DFT results

With DFT (PBEsol), we obtain for CaWO4 (calcium tungstate) in #88 an average volume per atom of 13 Å^3/atom. When it is measured, the volume is 13.02 Å³/atom (298 K, diffraction).
With r2SCAN meta-GGA, we obtain for YNbO4 in P2/c (at 5 GPa) an average volume per atom of 12 Å^3/atom. Experiment gives YNbO4 (C2/c) at ambient pressure a volume of 12.22 Å³/atom (diffraction).